First-principles data

GFN1-xTB (tight binding) run on In6AlP4As3 (space group No. 160), ε_[0001] = +0.5%, uniaxial finished: atomic volume = 26.2 Å³ per atom
DFT-PBEsol run on K2ReCl3Br3 (space group No. 160), applied [0001]–[1-100] shear of +3% finished: magnetic moment per atom = 0.33 μB per atom
DFT-PBEsol run on HfMoN2 (space group No. 164), at 7.5 GPa finished: lattice parameter a = 2.899 Å, c lattice constant = 5.728 Å, theoretical density = 12.05 g cm⁻³, mean NN distance = 2.190 Å, ⟨dNN⟩ (Hf site, 6-fold coordination) = 2.230 Å
GLLB-SC run on NaInO2 (space group No. 166), +2.4% biaxial strain parallel to (0001), zero out-of-plane strain finished: average electron effective mass = 0.37 m_e
DFT-PBEsol run on ordered Ta0.5Nb0.5Si (space group No. 166) finished: density of electronic states g(E) within roughly 0.2 eV on either side of the Fermi level = 0.631 states/eV per atom, average band velocity magnitude at EF = 5.004 10⁵ m/s
DFT-r2SCAN run on YScTa2O8 (space group Cm) (remark: doubtful: it includes the strain energy of another functional's geometry) finished: heat of formation = -3.41 eV/atom
DFT-PBE run on InSb (space group P63mc), on the lattice of GaSb (remark: without LO-TO splitting) finished: highest Γ-point phonon frequency = 214 cm-1 [lab value: unstrained InSb (zincblende, F-43m): highest zone-centre phonon = 179.6 cm⁻¹ (300 K, polarized micro-Raman)]
PET-OMat-S (machine-learned potential) run on A15 Ta3Si, ε_[110] = +1.5%, uniaxial finished: atomic volume = 17.0 Å³ per atom
DFT-PBE run on L12 NbRu3, at 7.5 GPa finished: density of electronic states g(E) within roughly 0.2 eV on either side of the Fermi level = 1.045 states/eV per atom, average band velocity magnitude at EF = 5.175 10⁵ m/s
revTPSS run on Al3SbP2 (space group Cc) (remark: doubtful: it includes the strain energy of another functional's geometry) finished: heat of formation = -0.38 eV/atom
PBE+D3 run on double perovskite Cs2AgSbBr6 (space group Fm-3m) finished: atomic volume = 36.3 Å³ per atom
DFT-PBE run on MnFePd (space group No. 8) finished: density of electronic states g(E) within roughly 0.4 eV on either side of the Fermi level = 1.242 states/eV per atom, maximum local spin moment = 2.767 μB
DFT-r2SCAN run on HfWO5 (space group No. 107) finished: average electron effective mass = 0.49 m_e
DFT-PBE run on EuMnO2 (space group R-3m), +2% biaxial strain in the (0001) plane (remark: not the ground state) finished: calculated Eg = 0.00 eV
DFT-PBE run on rock salt BaSe (space group No. 225), +1.6% (001) biaxial strain (remark: without LO-TO splitting) finished: highest Γ-point phonon frequency = 107 cm-1 [lab value: unstrained BaSe (Fm-3m): highest zone-centre phonon = 100 cm⁻¹ (infrared reflection TO mode)]
DFT (LDA) run on Ca2SnSb (space group Amm2), +0.8% biaxial strain in the (010) plane finished: atomic volume = 28.2 Å³ per atom
MACE-MPA-0 (machine-learned potential) run on Ir2NiCu3 (space group No. 164) finished: lowest zone-center optical phonon frequency (negative if imaginary) = 52.84 cm-1
PET-OMAD-S (machine-learned potential) run on In3AsSb2 (space group No. 119) finished: bulk modulus B0 = 46 GPa
DFT-r2SCAN run on ordered Ta0.5Nb0.5C (space group No. 59), in the unit cell of TaNbN2 finished: mean NN distance = 2.172 Å, ⟨dNN⟩ (C site, 6-fold coordination) = 2.206 Å
GFN1-xTB (tight binding) run on AlAs (space group Pa-3) finished: atomic volume = 19.4 Å³ per atom [lab value: AlAs (F-43m): volume = 22.67 Å³/atom (diffraction)]
PBE+U run on Ba2GdRuO6 (space group No. 12) finished: magnetic moment per atom = 0.00 μB per atom
DFT-PBEsol run on cubic BaSnO3 (space group Pm-3m), -1.5% uniaxial strain along [110] (remark: without LO-TO splitting) finished: highest Γ-point phonon frequency = 636 cm-1 [lab value: BaSnO3 (cubic perovskite, Pm-3m): highest zone-centre phonon = 723 cm⁻¹ (single crystal, LO3 mode, flux-grown, far-IR spectroscopy)]
DFT-PBE run on TiTaRu2 (space group No. 123) finished: heat of formation = -0.55 eV/atom
PBE+U run on SrMn3Fe4O12 (space group Immm) finished: atomic volume = 10.7 Å³ per atom